First-principles data

crystal & symmetry & case & expt. & functional & result \\
\hline
chalcostibite CuS$_{2}$Sb & - & at 4.5 GPa & CuS2Sb (chalcostibite, Pnma) at ambient pressure: density 4.95 g/cm³ (natural mineral); CuS2Sb (orthorhombic chalcostibite, Pnma): a = 6.021, b = 3.802, c = 14.501 Å (powder XRD, on the paper's own axes) & hybrid DFT (HSE06) & lattice constant a 5.901 Å; lattice constant b 3.727 Å; lattice constant c 14.17 Å; density 5.318 g/cm³; mean distance to the nearest neighbour 2.316 Å; shortest distance from S to its first shell of neighbours 2.268 Å \\
CsRbNiCl5 & Imm2 & - & - & hybrid DFT (HSE06) & lattice constant a 7.189 Å; lattice constant b 7.389 Å; lattice constant c 9.869 Å; density 2.878 g/cm³; mean distance to the nearest neighbour 2.561 Å \\
tetragonal CsO2 & I4/mmm & -1.2% biaxial strain in the (001) plane & unstrained CsO2 (I4/mmm): a = 4.459, c = 7.332 Å (290 K, time-of-flight neutron powder diffraction); unstrained CsO2 (tetragonal, I4/mmm): density 3.8 g/cm³ & DFT (r2SCAN) & lattice constant a 4.316 Å; lattice constant c 7.264 Å; density 4.046 g/cm³; mean distance to the nearest neighbour 1.882 Å; shortest distance from O to its first shell of neighbours 1.342 Å; longest distance from O to its first shell of neighbours 1.342 Å \\
FeTa$_{5}$ & Cmmm & no spin & - & DFT (r2SCAN) & lattice constant a 4.640 Å; lattice constant b 13.48 Å; lattice constant c 3.210 Å; density 15.89 g/cm³; mean distance to the nearest neighbour 2.711 Å \\
Ge$_{2}$IrY & Cmcm & - & - & DFT (r2SCAN) & lattice constant a 4.162 Å; lattice constant b 16.91 Å; lattice constant c 4.399 Å; density 9.148 g/cm³; mean distance to the nearest neighbour 2.584 Å; shortest distance from Y to its first shell of neighbours 3.118 Å \\
Mo$_{2}$Si$_{2}$V & P4/mbm & -2.4% biaxial strain in the (001) plane & - & DFT (r2SCAN) & lattice constant a 6.301 Å; lattice constant c 3.423 Å; density 7.307 g/cm³; mean distance to the nearest neighbour 2.433 Å; shortest distance from V to its first shell of neighbours 2.456 Å; longest distance from V to its first shell of neighbours 2.456 Å \\
Al$_{2}$AsBP$_{2}$ & I$\bar{4}$m2 & - & - & DFT (r2SCAN) & lattice constant a 3.653 Å; lattice constant c 16.25 Å; density 3.088 g/cm³; mean distance to the nearest neighbour 2.236 Å \\
C$_{6}$H$_{11}$NSe$_{5}$ & P1 & at 6 GPa & - & HSE06+D3 & lattice constant a 5.951 Å; lattice constant b 6.479 Å; lattice constant c 6.769 Å; density 3.458 g/cm³; mean distance to the nearest neighbour 1.265 Å; shortest distance from H to its first shell of neighbours 1.039 Å \\